DFT results

CuAgZnSiSTe3 (space group P1) | r2SCAN (remark: without LO-TO splitting) | top zone-centre optical mode: 425 cm⁻¹
NaLiSn2I6 (space group R3) | r2SCAN | Debye characteristic temperature from elastic data: 105.6 K
cubic CsRbO (space group F$\bar{4}$3m) | vdW-DF-cx | electron band mass: 0.36 mₑ
tetragonal ordered Hf$_{0.5}$Zr$_{0.5}$O$_2$ (space group I4$_1$/a) | TM | E$_{form}$: -3.58 eV/atom
monoclinic BiSb$_3$STe$_5$ (space group Pm), +1.2% uniaxial strain along [001] | r2SCAN+D3(BJ) | strain energy E$_s$: 0.366 meV per atom | applied uniaxial stress (σ > 0 for tension): 0.308 GPa
trigonal Al$_5$InP$_4$As$_2$ (space group P3m1) | LDA | calculated bandgap: 0.49 eV
hexagonal KIBr$_2$ (space group P6$_3$/mmc) | r2SCAN (remark: without LO-TO splitting) | top zone-centre optical mode: 204 cm⁻¹
Sn2SSeTe2 (space group Pm) | r2SCAN+D3(BJ) | V/N: 28.5 Å³/atom
PtVTe3S (space group P3m1) | r2SCAN+D3(BJ) | lowest optical phonon frequency at Γ (imaginary shown as negative): 33.87 cm⁻¹
rhombohedral Sn$_4$Ag$_3$ (space group R$\bar{3}$m) | PBEsol | calculated bandgap: 0.00 eV
rhombohedral ordered In$_{0.5}$Al$_{0.5}$TiSb$_2$ (space group R3m) | HISS | magnetic moment per atom: 0.30 μB per atom
orthorhombic dicobalt carbide (space group Pnnm), -2.25% biaxial strain in the (001) plane, other dimensions held | HSE06 (remark: without LO-TO splitting) | top zone-centre optical mode: 733 cm⁻¹
hexagonal Ir$_2$Si$_3$ (space group P6$_3$/mmc) | HSE06 | average DOS within approximately ±0.2 eV of the Fermi level: 0.249 states/eV per atom
rhombohedral MnCaF$_6$ (space group R$\bar{3}$), +0.5% biaxial strain in the (0001) plane | r2SCAN (remark: doubtful: it relaxed to a cell whose proportions differ from the given one's by over 8%; without LO-TO splitting) | top zone-centre optical mode: 632 cm⁻¹
Ac4N2O3 (space group C2/m) | r2SCAN | S-wave velocity of the polycrystalline material: 1.919 km/s | Debye characteristic temperature from elastic data: 229.5 K
rhombohedral silicon phosphide (space group R3m), at 2 GPa | LDA | calculated bandgap: 0.00 eV [measured: SiP (Cmc21) at ambient pressure: band gap = 1.71 eV]